First-principles data

Al6N2P3As (P3m1), +1% biaxial strain in the (0001) plane
functional: DFT (r2SCAN)
strain normal to the (0001) plane: -0.571 %

HfTi2Zn2Al2 (Cm), Cm order with 50% unlike pairs
functional: DFT-PBEsol
volume: 16.0 Å³/atom

antiperovskite Sc3InN (Pm-3m), at 3 GPa
functional: r2SCAN-L
volume: 17.2 Å³/atom
expt.: Sc3InN (Pm-3m) at ambient pressure: volume 17.60 Å³/atom (diffraction)

YAlGeO5 (Pbam)
functional: DFT (r2SCAN)
longest distance from Y to its first shell of neighbours: 2.488 Å

ordered AlSe0.5S0.5 (R3m)
functional: DFT (LDA)
formation energy: -0.81 eV/atom

Mg3Pb4S3Se4 (R3m)
functional: AM05
hole mass (harmonic mean over directions): 0.241 m_e

ordered Al0.625Ga0.375P0.5As0.5 (P1), -3% uniaxial strain along [100]
functional: mBEEF
density of states within about 0.4 eV of the Fermi level: 0.243 states/eV per atom

Ni2Fe (P2/m), +5.4% shear strain between [010] and [001]
functional: DFT-PBEsol
mean distance to the nearest neighbour: 2.411 Å
shortest distance from Ni to its first shell of neighbours: 2.402 Å
longest distance from Ni to its first shell of neighbours: 2.542 Å

Rb2CuBr7 (I4/mmm)
functional: hybrid DFT (HSE06)
remark: doubtful
hole mass (harmonic mean over directions): 1.028 m_e

HfAgSiAs (P4/nmm)
functional: hybrid DFT (HSE06)
remark: doubtful: it includes the strain energy of another functional's geometry
formation energy: -0.50 eV/atom

Mn2Cu9Sb (P4/mmm)
functional: DFT (LDA)
density of states within about 0.4 eV of the Fermi level: 0.571 states/eV per atom
spin polarisation near the Fermi level: -46.11 %
largest spin moment on one atom: 3.453 μB

FeMnAl2 (P4/mmm)
functional: SevenNet-0 (machine-learned potential)
elastic constant C44: 118.6 GPa
Poisson's ratio (Hill average): 0.302
longitudinal speed of sound in a polycrystal: 6.518 km/s
transverse speed of sound in a polycrystal: 3.470 km/s
elastic Debye temperature: 502.1 K

Pt5Al7 (Amm2)
functional: MACE-MPA-0 (machine-learned potential)
lowest optical phonon at the zone centre (negative if imaginary): 25.25 cm⁻¹

ZrFeH (Pmma)
functional: rVV10
net magnetic moment: 0.33 μB/atom

TiMo2AlC2 (P63/mmc)
functional: MS1
formation energy: -0.45 eV/atom

CsMg4SbBi2 (P4/mmm)
functional: CAM-B3LYP
calculated band gap: 3.79 eV

Hf2Ti2PdCu (Cmmm)
functional: DFT (r2SCAN)
density of states within about 0.2 eV of the Fermi level: 0.601 states/eV per atom

Fe5CoRh2 (I4/mmm), -0.75% biaxial strain in the (001) plane
functional: rMS-RPBEl
density of states within about 0.2 eV of the Fermi level: 0.468 states/eV per atom
spin polarisation near the Fermi level: -51.04 %
largest spin moment on one atom: 3.029 μB

C2H6Cd (P21/c)
functional: mTASK
remark: doubtful
hole mass (harmonic mean over directions): 1.974 m_e

Sc2O3 (Pbca), +3.6% biaxial strain in the (100) plane
functional: DFT-PBEsol
calculated smallest direct gap: 3.895 eV
expt.: unstrained Sc2O3 (Ia-3): band gap 6.0 eV (approximate)

ordered Ga0.25Al0.75P0.5As0.5 (Amm2), -0.8% biaxial strain in the (010) plane
functional: DFT (r2SCAN)
energy relative to the unstrained cell: 1.528 meV/atom
mean in-plane stress, positive in tension: -1.424 GPa

CuAgCdGeSe2Te2 (P1), -1% uniaxial strain along [010]
functional: DFT-PBEsol
volume: 26.7 Å³/atom

Mg5Sn3 (P4/mmm)
functional: PET-OMat-S (machine-learned potential)
elastic constant C44: 10.66 GPa
Poisson's ratio (Hill average): 0.363
longitudinal speed of sound in a polycrystal: 3.777 km/s
transverse speed of sound in a polycrystal: 1.754 km/s
elastic Debye temperature: 203.7 K

C18H12N4 (P-1)
functional: HSE06+D3(BJ)
calculated smallest direct gap: 2.183 eV

Fe7Pt2Co5 (P4/mmm)
functional: TASK
net magnetic moment: 2.22 μB/atom

Cr3IrN (Pm-3m)
functional: RPA@r2SCAN
remark: doubtful: it includes the strain energy of another functional's geometry
formation energy: -0.32 eV/atom

Ca2ZnNSb (P21/m)
functional: DFT (LDA)
calculated band gap: 0.17 eV

FePt (Amm2)
functional: optPBE-vdW
net magnetic moment: 1.62 μB/atom
expt.: FePt (P4/mmm): saturation moment per atom 1.7 μB (magnetization)

Ca3Ta2O3Te4 (P63)
functional: OFR2
calculated band gap: 0.00 eV

In2Se (Pnnm)
functional: SevenNet-0 (machine-learned potential)
volume: 29.9 Å³/atom

MgCu3S2TeSe (Pm)
functional: PET-OMat-S (machine-learned potential)
lowest optical phonon at the zone centre (negative if imaginary): 43.70 cm⁻¹

Zr4SiN5 (R-3m), at 4 GPa
functional: DFT-PBEsol
density of states within about 0.2 eV of the Fermi level: 0.337 states/eV per atom